With DFT-PBEsol, we obtain for orthorhombic Al₂AuHf₃Ti₃ (#38) a V/N of 18.4 Å3/atom.
With DFT-PBE, we obtain for rhombohedral FeMnO₆Sb₂ (#146) a V/N of 13.1 Å3/atom.
With DFT-PBE, we obtain for monoclinic Ga₂In₂O₈Si (#12) a V/N of 12.7 Å3/atom.
With DFT (LDA), we obtain for CdTe (P6422) a V/N of 29.8 Å3/atom. In experiments on CdTe (F-43m), the volume is 34.01 Å³/atom (diffraction).
Calculations on tetragonal B₂C₂La (#127) (under uniaxial strain of +1% in the [110] direction) with DFT-PBEsol yield a V/N of 11.4 Å3/atom. In the lab, unstrained B2C2La (P4/mbm) shows a volume of 11.55 Å³/atom (diffraction).
With DFT-PBEsol, we obtain for monoclinic ordered PbCdS₁.₇₅Se₀.₂₅ (#8) (under uniaxial strain of +2.4% in the [001] direction) a V/N of 28.6 Å3/atom.
Calculations on monoclinic HfN₄Nb₂V (#10) (biaxially strained by -1.6% in the (100) plane) with DFT (LDA) yield a V/N of 9.9 Å3/atom.
With PET-OMat-S (machine-learned potential), we obtain for tetragonal AuI₆InRb₂ (#123) a V/N of 42.5 Å3/atom.
With DFT (LDA), we obtain for orthorhombic ordered In₀.₅Al₀.₅P₀.₅As₀.₅ (#25) a V/N of 23.5 Å3/atom.
With MACE-MPA-0 (machine-learned potential), we obtain for tetragonal AgAl₉IrRu (#99) a V/N of 14.9 Å3/atom.
Calculations on orthorhombic N₆Nb₅Ta (#25) with DFT-PBEsol yield a V/N of 10.6 Å3/atom.
Calculations on monoclinic Fe₃Ge₆HfMn₃ (#3) (under uniaxial strain of +1% in the [100] direction) with DFT-PBEsol yield a V/N of 13.3 Å3/atom.
Calculations on monoclinic Ge₂Si₅ (#8) with MACE-MPA-0 (machine-learned potential) yield a V/N of 21.2 Å3/atom.
With PET-OMAD-S (machine-learned potential), we obtain for orthorhombic O₂Si (#46) a V/N of 18.2 Å3/atom. In experiments on O2Si (P3221), the volume is 12.55 Å³/atom (diffraction).
Calculations on trigonal Al₂InN₃ (#164) with PET-OMat-S (machine-learned potential) yield a V/N of 9.9 Å3/atom.
Calculations on PtNi3Si4 (Cmc21) (-1.6% uniaxial strain along [010]) with WC yield a V/N of 12.7 Å3/atom.
With MACE-MPA-0 (machine-learned potential), we obtain for tetragonal Ba₂O₉Sn₃Sr (#123) a V/N of 14.4 Å3/atom.
With MACE-MPA-0 (machine-learned potential), we obtain for monoclinic GeIn₂O₇Si (#8) a V/N of 12.9 Å3/atom.
Calculations on cubic CoMnS (#216) (at a pressure of 6 GPa) with PET-OMat-S (machine-learned potential) yield a V/N of 12.9 Å3/atom.
With DFT-PBEsol, we obtain for SnGe (C2/m) (+4.5% biaxial strain in the (010) plane) a V/N of 22.7 Å3/atom.
With DFT-PBE, we obtain for PtPdGe2 (Pmc21) a V/N of 16.8 Å3/atom.
With DFT-r2SCAN, we obtain for tetragonal SZr (#129) (biaxially strained by +2% in the (100) plane) a V/N of 18.3 Å3/atom. Experiment gives unstrained SZr (P4/nmm) a volume of 19.88 Å³/atom (diffraction).
Calculations on trigonal Al₂S₅Zn₂ (#164) with DFT (LDA) yield a V/N of 16.6 Å3/atom.
Calculations on rhombohedral MgN₂Sn (#160) (biaxially strained by +2% in the (112̄0) plane) with DFT (LDA) yield a V/N of 14.4 Å3/atom.